1. ordered Mg0.5Zn0.5GeO3 (space group R3): LDA calculated lowest direct bandgap 3.055 eV
2. pseudocubic In2CdSe4, under biaxial strain of +0.5% in the (001) plane: HSE06@PBE calculated lowest direct bandgap 1.674 eV [observed: unstrained In2CdSe4 (pseudocubic, P-42m): smallest direct gap = 1.72 eV (300 K, optical)]
3. CdBeSeTe (space group P3m1): HSE06+D3(BJ) calculated lowest direct bandgap 1.226 eV
4. Sc2O3 (space group R-3c), using the In2O3 cell parameters: HSEsol calculated lowest direct bandgap 5.795 eV [observed: unstrained Sc2O3 (cubic, Ia-3): band gap = 6.0 eV]
5. ordered Sc0.5In0.5N (space group R-3m), uniaxial strain ε = -0.75% along [0001]: PBEsol0 calculated lowest direct bandgap 4.120 eV
6. Cu2CsBr3 (space group Cmcm), uniaxial strain ε = -0.5% along [010]: GGA-PBEsol calculated lowest direct bandgap 1.436 eV [observed: unstrained Cu2CsBr3 (Cmcm): optical gap = 3.89 eV (powder, photoluminescence excitation peak at room temperature)]
7. wurtzite BeO (space group P63mc), +1% uniaxial strain along [11-20]: GGA-PBE calculated lowest direct bandgap 7.391 eV [observed: unstrained BeO (P63mc): band gap = 10.5 eV (300 K, average over anisotropy)]
8. ordered Mg0.5Zn0.5SiO3 (space group C2/c), shear strain of +0.75% between the [100] and [010] directions: HSE06+D3(BJ) (remark: doubtful: the cell may not be fully relaxed) calculated lowest direct bandgap 6.175 eV
9. ordered Sc0.4In0.4Al0.2N (space group Imm2): LDA calculated lowest direct bandgap 1.441 eV
10. delafossite InAgO2 (space group R-3m): PBE0@PBE calculated lowest direct bandgap 3.272 eV [observed: smallest direct gap = 3.0 eV (3-layer polytype, powder, diffuse reflectance)]
11. wurtzite InN (space group P63mc), at 3 GPa: HSE06 calculated lowest direct bandgap 0.819 eV [observed: InN (P63mc) at ambient pressure: band gap = 0.7 eV (300 K, direct)]
12. Ta2O5 (space group Cmmm), +0.8% biaxial strain in the (001) plane: r²SCAN calculated lowest direct bandgap 3.294 eV [observed: unstrained Ta2O5 (Amm2): band gap = 4.0 eV (powder, diffuse reflectance)]
13. GaB2N2P (space group P3m1), using the AlB2N2P cell parameters: HSE06 calculated lowest direct bandgap 2.309 eV
14. SnTi2PbO6 (space group P4/mmm): HSE06 calculated lowest direct bandgap 2.340 eV
15. TiO2 (space group P42/nmc), using the ZrO2 cell parameters: GW (G₀W₀@PBE) calculated lowest direct bandgap 3.119 eV [observed: unstrained TiO2 (anatase, I41/amd): smallest direct gap = 3.98 eV (experiment quoted from earlier work)]
16. ordered Ge2.5Sn0.5N4 (space group R-3m): HSE06 calculated lowest direct bandgap 2.639 eV